Simulation summary

With PET-OMat-S (machine-learned potential), we obtain for Ti3SiO8 [C2/m, No. 12] (-0.8% biaxial strain in the (001) plane) a volume of 10 Å³ per atom.
With DFT (PBEsol), we obtain for La2S2Te [I4/mmm, No. 139] (at 2 GPa) a volume of 28 Å³ per atom.
Calculations on Rb4RuS4 [P-43m, No. 215] with DFT (PBEsol) yield a volume of 31 Å³ per atom.
Calculations on NiCuAl2 [P-6m2, No. 187] with DFT (PBE) yield a volume of 13 Å³ per atom.
Calculations on Zr8Mo4CN3 [P-3m1, No. 164] with PET-OMAD-S (machine-learned potential) yield a volume of 16 Å³ per atom.
Calculations on LaAgSn2O6 [P4/mmm, No. 123] (at 8 GPa) with DFT (PBE) yield a volume of 13 Å³ per atom.
With SevenNet-0 (machine-learned potential), we obtain for NiCo2PtAl2 [P-4m2, No. 115] (remark: doubtful: it relaxed to a cell whose proportions differ from the given one's by over 8%) a volume of 16 Å³ per atom.
Calculations on Bi2TiAlO6 [P4/mmm, No. 123] with DFT (r2SCAN) yield a volume of 12 Å³ per atom.
Calculations on Co3NiB2 [Fmm2] with PET-OMat-S (machine-learned potential) yield a volume of 9 Å³ per atom.
With PBE+D3(BJ), we obtain for PtAs2 [I4/mmm] a volume of 17 Å³ per atom. As measured, PtAs2 (Pa-3) has a volume of 17.70 Å³/atom (diffraction).
Calculations on HfNb2MoN4 [Cm, No. 8] with DFT (PBE) yield a volume of 11 Å³ per atom.
With PBE+D3(BJ), we obtain for InGa5Al2Se8 [P3m1, No. 156] a volume of 25 Å³ per atom.
With DFT (PBE), we obtain for Hf3PtS8 [R-3m, No. 166] a volume of 22 Å³ per atom.
Calculations on CdSnO2 [P4mm, No. 99] (at 3 GPa) with r2SCAN+D3(BJ) yield a volume of 16 Å³ per atom.
With PBE+D3(BJ), we obtain for Ag7In3 [P3m1, No. 156] a volume of 19 Å³ per atom.
With DFT (PBEsol), we obtain for YNbO4 [P2/c] (+1.6% biaxial strain in the (001) plane) a volume of 12 Å³ per atom. When unstrained YNbO4 (C2/c) is measured, the volume is 12.22 Å³/atom (diffraction).
Calculations on KMgSb [P4/nmm, No. 129] (-3% biaxial strain in the (110) plane) with DFT-LDA yield a volume of 29 Å³ per atom. Experiment gives unstrained KMgSb (P4/nmm) a volume of 31.65 Å³/atom (diffraction).
With MACE-MPA-0 (machine-learned potential), we obtain for La2BiAlO6 [P4/mmm] (at 3 GPa) a volume of 14 Å³ per atom.
Calculations on Pb2ScNbO6 [Amm2, No. 38] with MACE-MPA-0 (machine-learned potential) yield a volume of 15 Å³ per atom.
With PW91, we obtain for MgZn3O4 [Cm] a volume of 12 Å³ per atom.
With MACE-MPA-0 (machine-learned potential), we obtain for In2O3 [Fdd2, No. 43] a volume of 13 Å³ per atom. Experiment gives In2O3 (R-3c) a volume of 12.61 Å³/atom (diffraction).
Calculations on Nb2AlC MAX phase with PET-OMat-S (machine-learned potential) yield a volume of 15 Å³ per atom.
With DFT (r2SCAN), we obtain for Ti2TaPd3Ge3 [Amm2, No. 38] (-1.5% biaxial strain in the (100) plane) a volume of 15 Å³ per atom.
Calculations on tetragonal WSi2 [I4/mmm] (-1% biaxial strain in the (001) plane) with DFT (PBEsol) yield a volume of 13 Å³ per atom. In experiments on unstrained WSi2 (I4/mmm), the volume is 13.48 Å³/atom (diffraction).